First-principles data

formula  space group  system  lab value  method  remark  result
Hf3TiS5Se3  P3m1  -  -  rev-vdW-DF2  -  density of states within about 0.4 eV of the Fermi energy 0.172 states/eV per atom
Ag5Al6  Immm  -  -  HSE06 hybrid DFT  -  density of states within about 0.4 eV of the Fermi energy 0.278 states/eV per atom
Ni6AgAuZn4  I4/mmm  on the lattice of Pd6AgAuZn4  -  HSE06 hybrid DFT  -  density of states within about 0.4 eV of the Fermi energy 0.325 states/eV per atom
Ta5Fe  Cmmm  non-spin-polarized  -  MGGAC  -  density of states within about 0.4 eV of the Fermi energy 0.854 states/eV per atom
PtTi  Pnma  -  -  HSE06 hybrid DFT  -  density of states within about 0.4 eV of the Fermi energy 0.419 states/eV per atom
In2B2PSb3  R3m  -  -  DFT (PBEsol)  -  density of states within about 0.4 eV of the Fermi energy 0.356 states/eV per atom
TaS2  Pa-3  -  -  MS-PBEl  -  density of states within about 0.4 eV of the Fermi energy 0.840 states/eV per atom
L10 PtFe  -  -  ordered moment = 2.8 μB (for Fe, by neutron diffraction, on a bulk sample)  optB88-vdW  not the ground state  density of states within about 0.4 eV of the Fermi energy 1.256 states/eV per atom; largest local magnetic moment (spin contribution) 2.879 μB
Pb5Se5S  C2/m  -  -  vdW-DF-cx  -  density of states within about 0.4 eV of the Fermi energy 0.584 states/eV per atom
ordered Hf0.5Zr0.5In3  P4/nmm  -  -  DFT (PBEsol)  -  density of states within about 0.4 eV of the Fermi energy 0.315 states/eV per atom
Ba7Bi3O2  I4/mmm  -  -  optB88-vdW  -  density of states within about 0.4 eV of the Fermi energy 0.453 states/eV per atom
CuCoCl3Br  P1  -  -  DFT (PBEsol)  -  density of states within about 0.4 eV of the Fermi energy 0.679 states/eV per atom; largest local magnetic moment (spin contribution) 2.465 μB
Cu3Ge  Pm-3m  at 9 GPa  -  WC  doubtful: the average over energy may be far from the value at the Fermi level itself, and can even change the other way  density of states within about 0.4 eV of the Fermi energy 0.287 states/eV per atom
Ti2V4MoWC4  Cm  -  -  HISS+SOC  -  density of states within about 0.4 eV of the Fermi energy 0.231 states/eV per atom
TaNb2Co2Al7  Cm  -  -  vdW-DF3-opt1  doubtful: the average over energy may be far from the value at the Fermi level itself, and can even change the other way  density of states within about 0.4 eV of the Fermi energy 0.658 states/eV per atom
Ga3B5N6Sb2  Pm  -  -  DFT (PBEsol)  doubtful: the cells may differ in a second way, such as a distortion that only some of them made, so their differences needn't come from the stated change  density of states within about 0.4 eV of the Fermi energy 0.128 states/eV per atom